* Co2(AsO4)F [I41/amd, no. 141]: r2SCAN+rVV10 transport spin polarization for the optimal current direction 0.0 %, maximum altermagnetic splitting ΔE_max 0.00 eV, average altermagnetic (AM) splitting of opposite-spin bands 0.000 eV, stabilization energy of the best altermagnetic state over the best non-altermagnetic state -0.4 meV per magnetic atom
* CrVCl2F4 [C2/c, no. 15]: r2SCAN+U magnetic moment per atom 0.00 μB per atom
* Li2Hf3Os2In2 [I4/mmm, no. 139]: r²SCAN theoretical energy gap 0.00 eV
* Cs3PdSn3Bi [P21/m]: PBE ρ_calc 4.99 g/cc
* Ba2MgCd3Sb4 [P3m1, no. 156]: PBE formation energy from the elements -0.62 eV per atom
* Ca3MnAsF5 [P4/nmm, no. 129]: r2SCAN+U cell volume per atom 15.2 Å^3/atom
* NiCoSiO4 [Imma]: r2SCAN+U cell volume per atom 9.5 Å^3/atom
* CsTlTiO3 [Cmcm, no. 63]: DD-r2SCANH with spin-orbit coupling Eg^dir − Eg (DD-r2SCANH) 0.33 eV
* Tm2Ir3Cu [P63/mmc, no. 194]: r²SCAN cell volume per atom 17.0 Å^3/atom
* Na2CdSe2 [Ibam]: PBEsol ρ_calc 4.07 g/cc
* silicon(IV) oxide [Cmc21, no. 36]: r²SCAN cell volume per atom 17.1 Å^3/atom; vs measured: volume = 16.90 Å³/atom (150 K, diffraction)
* NaAuI2 [P-42m]: HSE06 theoretical smallest direct gap 2.08 eV